| compound | symmetry | method | ΔEf [eV atom⁻¹] | expt. |
|---|---|---|---|---|
| ordered MgTe0.75Se0.25 | P-4m2 | r2SCAN+rVV10 | -1.1 | - |
| L12 FePd3 | Pm-3m | DFT (r2SCAN) | -0.2 | formation enthalpy -63.99 kJ/mol, or -0.1658 eV/atom (high-temperature direct synthesis calorimetry) |
| KCuPO4·H2O | P21/c | r2SCAN+U | -1.8 | - |
| Ga4 Ge3 O12 | P-1 | r2SCAN+rVV10 | -1.9 | - |
| Fe1 Sn2 | I4/mcm | DFT (r2SCAN) | 0.1 | - |
| Zr2Zn2Al | I4/mmm | DFT (r2SCAN) | -0.4 | - |
| FeGe | C2/m | DFT (r2SCAN) | 0.0 | - |
| MgIn2SnN4 | I-42m | DFT (r2SCAN) | -0.3 | - |